When HfTe6VZr (Cm) is calculated with r²SCAN, the magnetic moment per atom is 0.2 μB per atom.
When L12 Pt3V is calculated with r²SCAN, the magnetic moment per atom is 0.3 μB per atom. Measurements on it find a saturation moment per atom of 0.025 μB (4.2 K, high-field magnetization to 150 kOe).
We ran LDA (VWN) on a sheet of CoI2 (P-3m1) (4 layers) and found that its magnetic moment per atom is 0.3 μB per atom.
When the (0001) surface of Fe3Ni2 (R-3m) (12.3 Å film) is calculated with DFT-LDA, the magnetic moment per atom is 1.9 μB per atom.
When matlockite-type samarium oxychloride is calculated with HSE06+D3(BJ)-ATM, the magnetic moment per atom is 1.7 μB per atom.
We ran DFT-LDA on the (110) facet of Co2Ni2Pd (I4mm) (t_film = 3.5 Å) and found that its magnetic moment per atom is 1.1 μB per atom.
We ran MS2 on a 2D form of ordered CrCl1.5Br1.5 and found that its magnetic moment per atom is 0.8 μB per atom.
We ran GGA-PBEsol on the (001) surface of Pd2Ni3 (C2/m) (16.4 Å film) and found that its magnetic moment per atom is 0.6 μB per atom.